First-principles data

Experimentally, CaSO4 (Cmcm) has a = 6.995, b = 6.245, c = 6.993 Å (diffraction, on the paper's own axes). Experimentally, unstrained CaSO4 (anhydrite, Cmcm) has a density of 2.98 g/cm³ (specific gravity). Within PBEsol, anhydrite (calcium sulphate) (-3% biaxial strain in the (010) plane) is found to have a lattice constant a of 6.784 Å, a cell length b of 6.288 Å, a unit-cell parameter c of 6.793 Å, a density of 3.121 g/cm³, a ⟨d_NN⟩ of 1.609 Å and a shortest S–neighbor distance in the first coordination shell of 1.480 Å.
rhombohedral HfZr2WF12 [R-3m] was studied in LDA, where its lattice constant a equals 6.169 Å, its unit-cell parameter c equals 23.92 Å, its density equals 4.883 g/cm³, its ⟨d_NN⟩ equals 2.017 Å, its shortest W–neighbor distance in the first coordination shell equals 2.017 Å and its longest W bond length in the first coordination shell equals 2.017 Å.
rock-salt magnesium sulphide (+3.6% shear strain between [001] and [110]) was studied in r2SCAN (remark: doubtful), where its electron band mass equals 0.35 mₑ.
tetragonal Y2Ti2O3S3 [P-4m2] (at 7.5 GPa) was studied in PBEsol, where its magnetic moment equals 0.07 μB per atom.
When BaF2 (Fm-3m) is measured, the density is 4.89 g/cm³ (undoped) and a = 6.2 Å (cF12). Within PBE, cubic barium fluoride is found to have a density of 4.720 g/cm³, a ⟨d_NN⟩ of 2.716 Å, a lattice constant a of 6.272 Å and an average of the 8 shortest interatomic distances from the Ba site of 2.716 Å.
Within PBEsol, monoclinic Al2GeSiO7 [Cm] (-2.25% biaxial strain in the (001) plane) is found to have a lattice constant a of 6.209 Å, a cell length b of 7.662 Å, a unit-cell parameter c of 4.988 Å, a density of 3.941 g/cm³, a ⟨d_NN⟩ of 1.702 Å and a shortest Si–neighbor distance in the first coordination shell of 1.588 Å.
Zr2NO [R-3m] was studied in SevenNet-0 (machine-learned potential), where its modulus of rigidity (Hill average) equals 48.28 GPa, its E_Hill equals 134.2 GPa, its single-crystal elastic constant C11 equals 278.2 GPa, its single-crystal elastic constant C12 equals 170.7 GPa, its single-crystal elastic constant C13 equals 176.6 GPa and its single-crystal elastic constant C33 equals 228.5 GPa.
cubic MnZn [Pm-3m] was studied in PBEsol (remark: not the ground state), where its magnetic moment equals 1.39 μB per atom.
A sheet of Hf3TiSe8 (+1% uniaxial strain in its plane, at right angles to a shortest lattice vector, other dimensions held) was studied in HSE06, where its calculated band-gap energy equals 0.98 eV.
Within GFN1-xTB (tight binding), InGa3O6 [Cm] (-2% biaxial strain in the (010) plane) is found to have an atomic volume of 11.5 Å³/atom.
Within r2SCAN, orthorhombic W3Ta3PtAg [Pmmm] (-2.25% biaxial strain in the (001) plane) is found to have a lattice constant a of 3.356 Å, a cell length b of 4.318 Å, a unit-cell parameter c of 8.965 Å, a density of 17.86 g/cm³, a ⟨d_NN⟩ of 2.734 Å and a shortest Pt–neighbor distance in the first coordination shell of 2.734 Å.
cubic TlHgCl3 [Pm-3m] was studied in PBE (remark: without LO-TO splitting), where its highest optical phonon frequency at Γ equals 216 cm-1.
rhombohedral HfZnO3 [R32] (+2.25% uniaxial strain along [0001]) was studied in SevenNet-l3i5 (machine-learned potential), where its atomic volume equals 12.2 Å³/atom.
Within PET-OMat-S (machine-learned potential), tetragonal CoAgAl2 [P4/mmm] (-1.2% biaxial strain in the (001) plane) is found to have an atomic volume of 14.1 Å³/atom.
rhombohedral BiAlO3 [R3m] was studied in SevenNet-0 (machine-learned potential), where its atomic volume equals 11.5 Å³/atom.
Within r2SCAN, rhombohedral RuCo [R-3m] (remark: not the ground state; doubtful: it includes the strain energy of another functional's geometry) is found to have an energy relative to the Pm phase of 23.62 meV atom⁻¹.
Ag3MnO3 [P42/mnm] was studied in r2SCAN, where its magnetic moment equals 0.54 μB per atom.
tetragonal Ti2MnFe [P4/mmm] was studied in PBEsol, where its near-Fermi-level density of states (DOS, window half-width ≈ 0.2 eV) equals 0.649 states/eV per atom, its average v_F equals 3.927 10⁵ m/s, its spin polarisation near the Fermi level equals -33.16 % and its largest local magnetic moment (spin contribution) equals 0.631 μ_B.
Within LDA, orthorhombic HfV2W3 [Cmmm] is found to have a near-Fermi-level density of states (DOS, window half-width ≈ 0.2 eV) of 0.940 states/eV per atom.
A sheet of AuAlSe2 was studied in PBE (remark: without LO-TO splitting), where its highest optical phonon frequency at Γ equals 394 cm-1.
Within PBE, monoclinic Hf2TiVO8 [Pm] (remark: doubtful: the gap is so narrow that the bands may be inverted) is found to have an electron band mass of 1.50 mₑ.
Al6Ga2P7N [Cm] (+4.5% shear strain between [001] and [010]) was studied in HSE06@PBE, where its calculated direct gap E_g,dir equals 1.312 eV.
Within SevenNet-l3i5 (machine-learned potential), GaB5N4As2 [Amm2] (remark: doubtful: it includes the strain energy of another functional's geometry) is found to have a heat of formation of -0.11 eV/atom.
Within PBEsol, orthorhombic zinc silicon nitride [Pna21] (+1% biaxial strain in the (001) plane, other dimensions held) is found to have an electron band mass of 0.32 mₑ.